Computed values

Ni₈Y₂SiGe [Immm, No. 71]; r2SCAN; calculated E_g 0.0 eV
Rb₄CsI₅ [R3̄m, No. 166], (112̄0) face, 5.2 Å film; PBEsol; calculated E_g 3.8 eV
Cd4HgSeTe4 [Cm], (010) surface, 9.1 Å film; LDA; calculated E_g 1.3 eV
BiAu₂Pd₂ [P4/mbm, No. 127], (100) face, 7.2 Å film; r2SCAN; calculated E_g 0.0 eV
Ag₂HPS₄ [P1, No. 1]; LDA; calculated E_g 1.7 eV
Tl₅Br₄I [C2/m, No. 12], (100) face, 20.3 Å film; PBEsol; calculated E_g 2.0 eV
GaAs [P42/mnm]; HSE06; calculated E_g 1.3 eV; vs observed: GaAs (phase not stated): band gap 1.43 eV (near room temperature)
Sn₂Ir₂Ca [P4/nmm, No. 129], (110) face, 8.7 Å film; PBEsol; calculated E_g 0.0 eV
CuCaP₂, (100) film, about 10 Å thick (on the ordered crystal's own axes), with Y for the outermost Ca; HSEsol; calculated E_g 0.0 eV
Ga₁₂Mn [Im3̄, No. 204]; r2SCAN; calculated E_g 0.0 eV
Zn₂MoZr₃ [Cmmm, No. 65]; HSE06; calculated E_g 0.0 eV
CdPt2Ga [Fmmm]; HSE06; calculated E_g 0.0 eV
Ti₃Se₄ [C2/m, No. 12], (110) face, 10.0 Å film; HSE06; calculated E_g 0.0 eV; vs observed: bulk Ti3Se4 (C2/m): band gap 0 eV (metallic, no gap)
AsPN₂F₄ [Cm, No. 8]; PBEsol+D3(BJ); calculated E_g 3.5 eV
Al₆AsSb₅ [C2, No. 5], (100) face, 19.3 Å film; HSE06; calculated E_g 1.2 eV
Cu₂SrSe₂ [P3̄m1, No. 164]; HSE06; calculated E_g 1.7 eV
In₃P₂Sb [Cmc2₁, No. 36], (110) face, 4.2 Å film; HISS+SOC; calculated E_g 2.7 eV
SbSe₂ [P3̄m1, No. 164], sheet, 5 layers; HSE06+D3(BJ); calculated E_g 0.0 eV
PbLi₂GeSe₄ [I4̄2m, No. 121]; WC; calculated E_g 1.5 eV
PdV₅Nb₃ [Imm2, No. 44]; WC; calculated E_g 0.0 eV
PdInF6 [C2/m]; optB88-vdW (remark: doubtful: a missing or small moment may come from starting with too little spin, or none); calculated E_g 0.0 eV
MnHf₂B₂ [P4/mbm, No. 127], (101) face, 7.3 Å film; r2SCAN; calculated E_g 0.0 eV
GaIn₃Te₂Se₂, sheet; HSE06; calculated E_g 1.9 eV
TaNiGa [P-62m], (10-10) surface, 16.3 Å film; HSE06; calculated E_g 0.0 eV
Pd₃Ni₂Ir₄ [Immm, No. 71]; PBEsol; calculated E_g 0.0 eV
BaRbBr₃ [Pmmn, No. 59], (100) face, 9.8 Å film; r2SCAN; calculated E_g 4.5 eV
MgIn2Se4 [I-42m], (101) surface, 10.3 Å film; r2SCAN+SOC; calculated E_g 1.5 eV
BaSrO2 [P-6m2], (11-20) surface, 3.6 Å film; HSE06; calculated E_g 1.6 eV
TiPtO4 [I41md], (100) surface, 9.7 Å film; HSE12+SOC (remark: doubtful: the k-points may have missed a band edge, or a crossing of bands); calculated E_g 0.3 eV
aluminum [R3̄m, No. 166]; PBEsol; calculated E_g 0.0 eV; vs observed: Al (phase not stated): band gap 0 eV (a metal, no gap)
NbZr₄N₄ [I4/m, No. 87], (100) face, 3.5 Å film; HSEsol; calculated E_g 0.0 eV
AgCo [P3̄m1, No. 164], (101̄0) face, 9.3 Å film; r2SCAN; calculated E_g 0.0 eV